As measured, Pt5Se4 (P21/c) has a formation enthalpy of -63.4 kcal/mol (298 K). We ran revPBE+D3 on Pt5Se4 in P21/c and found that its formation energy is -0.27 eV per atom.

In the lab, BeCl2 (Ibam) shows a formation enthalpy of -494 kJ/mol (SiS2 type). When alpha-BeCl2 in Ibam is calculated with DFT-PBE, the formation energy is -1.47 eV per atom.

As measured, Y (P63/mmc) has a volume of 33.18 Å³/atom (diffraction). When hcp yttrium in P6$_3$/mmc is calculated with HSEsol, the volume is 32.8 Å³ per atom.

We ran LAK on rock-salt LaS in Fm-3m (remark: the same as without the splitting, since it is a metal in LAK) and found that its highest phonon at Γ with LO-TO splitting is 242 cm⁻¹.

In the lab, BiFeO3 (R3c) shows a = 5.574, c = 13.856 Å (rhombohedral perovskite, powder, calcined at 840 C, multiphase sample, XRD Rietveld). We ran RPBE on R-phase bismuth iron oxide and found that its lattice constant a is 5.682 Å and its lattice constant c is 14.372 Å.

When stannite-type copper cobalt tin sulphide is calculated with r2SCANh, the spin moment of Co is 2.42 μB.

Experimentally, WB (I41/amd) has a = 3.115, c = 16.93 Å (α, MoB type). We ran r2SCAN0 on alpha-WB in I41/amd and found that its lattice constant a is 3.113 Å and its lattice constant c is 16.826 Å.

Experimentally, Ba5Nb4O15 (P-3m1) has a band gap of 3.85 eV (layered perovskite). When Ba5Nb4O15 in P-3m1 (on the r2SCAN structure) is calculated with LC-ωPBE, the computed band gap is 9.50 eV.

We ran DFT-PBEsol on cubic potassium trifluoromanganate and found that its formation energy is -2.50 eV per atom.

We ran vdW-DF-cx on orthorhombic lanthanum gallium oxide in Pnma and found that its elastic constant C33 is 307 GPa, its elastic constant C44 is 94.6 GPa and its elastic constant C66 is 93.9 GPa.

In experiments on BiSbO4 (C2/c), b = 4.889 Å (powder XRD, on the paper's own axes). When kyawthuite (bismuth antimonate) is calculated with LAK, the lattice constant a is 12.176 Å, the lattice constant b is 4.961 Å, the lattice constant c is 5.582 Å and the cell angle β is 104.56 degrees.

Experiment gives BP (F-43m) a highest zone-centre phonon of 794 cm⁻¹ (zinc blende, 300 K, Raman scattering). When zinc-blende boron monophosphide is calculated with BLYP (remark: without LO-TO splitting), the highest zone-center phonon frequency is 775 cm⁻¹.

Measurements on Cs3Cu2I5 (Pnma) find an optical gap of 4.25 eV (as the lowest-energy peak, at 10 K, by photoluminescence excitation spectroscopy, on a single crystal). When Cs3Cu2I5 in Pnma is calculated with MS2, the computed least direct gap is 2.77 eV.

Measurements on KCl (Fm-3m) find a band gap of 8.5 eV (rock-salt, approximate). When muriate of potash (KCl) is calculated with r2SCANh, the computed band gap is 6.52 eV.

When Ba2BiInS5 in Cmc21 is calculated with BEEF-vdW, the formation energy is -1.33 eV per atom.

We ran DFT (LDA) on Ti2CS in P63/mmc and found that its elastic constant C33 is 401 GPa, its elastic constant C44 is 192 GPa and its elastic constant C66 is 131 GPa.

In the lab, ScFe2 (P63/mmc) shows a net moment of 0.773 μB/atom (at 4 K, from magnetisation isotherms, on a powder). When C14 ScFe$_2$ in P6$_3$/mmc is calculated with vdW-DF3-opt2, the net magnetic moment is 0.82 μB per atom.

When half-Heusler zirconium nickel stannide in F-43m is calculated with DFT (r2SCAN), the elastic constant C44 is 73.1 GPa and the elastic constant C66 is 73.1 GPa.

In experiments on FeBO3 (R-3c), the volume is 8.95 Å³/atom (diffraction). When calcite-type iron(III) borate is calculated with optB86b-vdW, the volume is 9.0 Å³ per atom.

When RbF (Fm-3m) is measured, the bulk modulus is 28 GPa (single crystal, from single-crystal elastic constants). When B1 rubidium fluoride is calculated with DFT-PBEsol, the bulk modulus is 29 GPa.

In the lab, Er2CdS4 (Fd-3m) shows a = 11.19 Å (spinel). We ran BEEF-vdW on spinel Er$_2$CdS$_4$ and found that its lattice constant a is 11.259 Å.

We ran HISS on the sodium ytterbium sulfide NaYbS$_2$ in R-3m (at the r²SCAN equilibrium geometry) and found that its computed least direct gap is 2.93 eV.

We ran r2SCAN+D3 on antifluorite dipotassium sulfide and found that its computed band gap is 2.82 eV.

In the lab, HfPdSn (F-43m) shows a volume of 20.83 Å³/atom (diffraction). We ran AM05 on half-Heusler HfPdSn in F-43m and found that its volume is 20.6 Å³ per atom.

When tellurium(IV) chloride (TeCl$_4$) in C2/c is calculated with HSE06, corrected for spin-orbit coupling (remark: it relaxed far from the starting structure), the computed band gap is 3.88 eV.

Experimentally, AgBiP2S6 (P-1) has a volume of 21.67 Å³/atom (293 K, diffraction). When AgBiP2S6 in P-1 is calculated with DFT-PBEsol, the volume is 21.8 Å³ per atom.

As measured, K2FeGe3Se8 (P21) has a volume of 28.22 Å³/atom (153 K, diffraction). We ran vdW-DF-cx on K2FeGe3Se8 in P21 and found that its volume is 27.8 Å³ per atom.

Experimentally, KCu4AsS4 (P21) has a volume of 19.65 Å³/atom (293 K, diffraction). We ran DFT-PBEsol on KCu4AsS4 in P21 and found that its volume is 18.7 Å³ per atom.

We ran QSGW on Cs2Hg3I8 in Cm (on the r2SCAN+rVV10 structure) and found that its computed least direct gap is 3.90 eV.

When Cu2CdSiS4 (Pmn21) is measured, a = 7.609, b = 6.481, c = 6.249 Å (single crystal, 296 K, single-crystal XRD, on the paper's own axes). When wurtz-stannite Cu$_2$CdSiS$_4$ is calculated with DFT (r2SCAN), the lattice constant a is 7.610 Å, the lattice constant b is 6.437 Å and the lattice constant c is 6.235 Å.

As measured, InP (F-43m) has a C44 of 46 GPa (cubic ZnS structure). When indium monophosphide (InP) is calculated with LAK, the elastic constant C33 is 97.9 GPa, the elastic constant C44 is 47.4 GPa and the elastic constant C66 is 47.4 GPa.

We ran HSE06+D3 on skutterudite iridium triarsenide and found that its formation energy is -0.58 eV per atom.